{"formula": "tetragonal La2O2Te", "sg": "I4/mmm, no. 139", "xc": "PBE0", "calculated smallest direct gap [eV]": 3.764}
{"formula": "InSnTe2", "sg": "P4/mmm", "case": "-0.5% biaxial strain in the (001) plane", "xc": "r2SCAN meta-GGA", "near-Fermi-level density of states (DOS, window half-width ≈ 0.2 eV) [states/eV per atom]": 0.392, "mean Fermi velocity ⟨vF⟩ [10⁵ m/s]": 6.257, "strain energy Es [meV atom⁻¹]": 0.660, "mean in-plane stress σ∥ (positive = tensile) [GPa]": -0.395}
{"formula": "HgZnS2", "sg": "P3m1", "case": "at 3 GPa", "xc": "DFT (PBEsol)", "volume [Å^3/atom]": 21}
{"formula": "rhombohedral tantalum niobium tungsten boride (Ta2Nb2WB5)", "sg": "R-3m, no. 166", "xc": "PW91", "remark": "doubtful: it includes the strain energy of another functional's geometry", "E_form [eV atom⁻¹]": -0.5}
{"formula": "orthorhombic CrCS", "sg": "Pmn21, no. 31", "case": "-1% uniaxial strain along [001]", "xc": "r2SCAN meta-GGA", "near-Fermi-level density of states (DOS, window half-width ≈ 0.2 eV) [states/eV per atom]": 0.587}
{"formula": "orthorhombic copper sulfide (CuS2)", "sg": "Pnnm, no. 58", "case": "+1% uniaxial strain along [100]", "xc": "PET-OMat-S (machine-learned potential)", "volume [Å^3/atom]": 17, "measured": "unstrained CuS2 (P21): volume = 15.46 Å³/atom (293 K, diffraction)"}
{"formula": "orthorhombic titanium iridium oxide (TiIrO4)", "sg": "Cmmm, no. 65", "case": "+1.5% uniaxial strain along [001], other dimensions held", "xc": "LDA (VWN)", "near-Fermi-level density of states (DOS, window half-width ≈ 0.2 eV) [states/eV per atom]": 0.376}
{"formula": "tetragonal intermetallic MnCuAg2", "sg": "P4/mmm, no. 123", "xc": "MACE-MPA-0 (machine-learned potential)", "remark": "not the ground state", "E_form [eV atom⁻¹]": 0.2}
{"formula": "orthorhombic intermetallic Ni3Fe", "sg": "Pmmn, no. 59", "xc": "EAM (force field)", "energy per atom referenced to the Pm-3m structure [meV atom⁻¹]": 77.01}
{"formula": "tetragonal yttrium scandium nitride (YSc2N3)", "sg": "I4/mmm, no. 139", "case": "+0.8% biaxial strain in the (001) plane", "xc": "DFT (PBEsol)", "strain energy Es [meV atom⁻¹]": 1.881, "mean in-plane stress σ∥ (positive = tensile) [GPa]": 3.229}
{"formula": "orthorhombic Na2Ag2Cl3Br", "sg": "Pmm2, no. 25", "case": "+1.6% biaxial strain in the (001) plane", "xc": "DFT (PBE)", "strain energy Es [meV atom⁻¹]": 1.397, "mean in-plane stress σ∥ (positive = tensile) [GPa]": 0.685}
{"formula": "tetragonal TaCu2LaBa2O8", "sg": "P4/mmm, no. 123", "xc": "SCAN", "remark": "doubtful", "near-Fermi-level density of states (DOS, window half-width ≈ 0.4 eV) [states/eV per atom]": 0.132}
{"formula": "tetragonal strontium zirconium niobium oxide (Sr2ZrNbO6)", "sg": "P4/mmm, no. 123", "case": "at 3 GPa", "xc": "DFT (PBE)", "volume [Å^3/atom]": 14}
{"formula": "trigonal Ge2BiGaS5", "sg": "P3m1, no. 156", "case": "at 1.5 GPa", "xc": "DFT-LDA", "volume [Å^3/atom]": 19}
{"formula": "monoclinic CdSiO3", "sg": "C2/m, no. 12", "case": "at 6 GPa", "xc": "DFT (PBE)", "crystal density [g/cc]": 5.936, "mean nearest-neighbor separation [angstrom]": 1.802, "average nearest-neighbor distance at the 3-coordinate Cd site [angstrom]": 2.177, "measured": "CdSiO3 (P21/c) at ambient pressure: density = 5100 kg/m³"}
{"formula": "tetragonal FeSrCO2", "sg": "P4/mmm, no. 123", "case": "-4.5% uniaxial strain along [001]", "xc": "revTPSS", "near-Fermi-level density of states (DOS, window half-width ≈ 0.2 eV) [states/eV per atom]": 0.319, "spin polarization P close to the Fermi level [%]": -8.21, "largest atomic spin magnetic moment [μB]": 1.870}
{"formula": "rhombohedral lithium manganese oxide (Li8MnO6)", "sg": "R-3, no. 148", "case": "at 2.5 GPa", "xc": "LAK", "CBM effective mass [m_e]": 3.04}
{"formula": "SnO2", "sg": "Fd-3m", "case": "on the lattice of TiO2", "xc": "DFT-LDA", "wavenumber of the lowest-lying optical phonon at the Brillouin zone centre (negative if imaginary) [1/cm]": -287.3, "mean electronic dielectric constant ε∞": 2.279, "measured": "unstrained SnO2 (rutile, P42/mnm): electronic permittivity = 3.9"}
{"formula": "trigonal zirconium tantalum aluminum carbide (Zr3Ta3Al2C4)", "sg": "P3m1, no. 156", "xc": "MACE-MPA-0 (machine-learned potential)", "Hill shear modulus [GPa]": 113.2, "VRH Young's modulus [GPa]": 283.9, "stiffness matrix element C11 [GPa]": 354.8, "stiffness matrix element C12 [GPa]": 116.3, "stiffness matrix element C13 [GPa]": 120.0, "stiffness matrix element C33 [GPa]": 309.8}
{"formula": "InGaAsSb", "sg": "R3m", "case": "-2% biaxial strain in the (0001) plane", "xc": "PBE+D3(BJ)", "near-Fermi-level density of states (DOS, window half-width ≈ 0.2 eV) [states/eV per atom]": 0.109}
{"formula": "WMoSe3Te", "sg": "Imm2", "xc": "PBE+D3(BJ)", "E_form [eV atom⁻¹]": -0.5}
{"formula": "InSc3O6", "sg": "R3", "case": "-2% biaxial strain in the (0001) plane", "xc": "DFT (PBEsol)", "strain energy Es [meV atom⁻¹]": 10.59, "mean in-plane stress σ∥ (positive = tensile) [GPa]": -7.196}
{"formula": "NiPtF6", "sg": "R-3", "case": "-0.75% biaxial strain in the (0001) plane", "xc": "DFT-LDA", "net magnetization [Bohr magnetons per atom]": 0.2, "measured": "unstrained NiPtF6 (LiSbF6 type, R-3): saturation moment per atom = 0.136 μB (4.2 K, magnetization vs 1/H)"}
{"formula": "NaCuCl2", "sg": "R-3m", "case": "on the lattice of NaCuBr2", "xc": "r2SCAN meta-GGA", "CBM effective mass [m_e]": 0.37}